K2CuF4 (I4/mmm): calculated and measured properties

Volume. Calculations give 14.96 Å³/atom with r2SCAN+rVV10, 15.25 Å³/atom with r2SCAN and 15.38 Å³/atom with r2SCAN+U. In the lab it is 15.64 Å³/atom (diffraction).

Density. Calculations give 3.45 g/cm³ with r2SCAN+rVV10, 3.39 g/cm³ with r2SCAN and 3.36 g/cm³ with r2SCAN+U. Measurements give 3.29 g/cm³.